PET-MAD-S 1.6 (machine-learned potential) gives Al3NP2 in P-4m2, No. 115 a cell volume per atom of 16.5 Å³ per atom.
r²SCAN gives ordered ZnS0.2Te0.8 in I-4m2, No. 119 a cell volume per atom of 26.6 Å³ per atom.
PET-OMat-S (machine-learned potential) predicts that Y2Fe2CSi2 in C2/m (at 3 GPa) has a cell volume per atom of 15.0 Å³ per atom.
GGA-PBEsol predicts that Ta2O5 in C2/m (-1% biaxial strain in the (100) plane) has a cell volume per atom of 17.7 Å³ per atom. Experiment gives unstrained Ta2O5 (Pmmm) a volume of 12.73 Å³/atom (diffraction).
r2SCAN+SOC gives HgAg2GeSe3Te in Cm, No. 8 (at 1 gigapascals) a cell volume per atom of 27.1 Å³ per atom.
rVV10 gives SnMo3S7Te in P3m1, No. 156 (uniaxial strain ∥ [1-100]: -0.5%) a cell volume per atom of 20.5 Å³ per atom.
r²SCAN predicts that Ti2Rh in I4/mmm has a cell volume per atom of 15.2 Å³ per atom.
MACE-MPA-0 (machine-learned potential) gives Cu2CaSi2N in I4/mmm, No. 139 a cell volume per atom of 14.9 Å³ per atom.
MACE-MPA-0 (machine-learned potential) gives stannite Cu2HgGeS4 in I-42m (-0.75% uniaxial strain along [110]) a cell volume per atom of 20.5 Å³ per atom. Experimentally, unstrained Cu2HgGeS4 (I-42m) has a volume of 19.84 Å³/atom (diffraction).
GGA-PBEsol gives Li2HF in C2/m a cell volume per atom of 8.0 Å³ per atom.
PET-OMat-S (machine-learned potential) gives the calcium oxide CaO2 in C2/c, No. 15 a cell volume per atom of 12.8 Å³ per atom.
r2SCAN+SOC predicts that the rubidium lithium platinum fluoride RbLiPtF6 in P312, No. 149 has a cell volume per atom of 16.5 Å³ per atom.
MACE-MPA-0 (machine-learned potential) predicts that Pt3Cu2 in R-3m (at 8 GPa) has a cell volume per atom of 13.8 Å³ per atom.
r2SCAN+D3(BJ) predicts that Sb4Se3 in Pnma (at 1 GPa) has a cell volume per atom of 30.5 Å³ per atom.
r²SCAN gives GaAlBaB2O7 in R3, No. 146 (uniaxial strain ∥ [11-20]: -1.2%) a cell volume per atom of 15.1 Å³ per atom.
optB88-vdW gives the scandium rhodium copper silicide ScRhCuSi in F-43m, No. 216 a cell volume per atom of 14.6 Å³ per atom.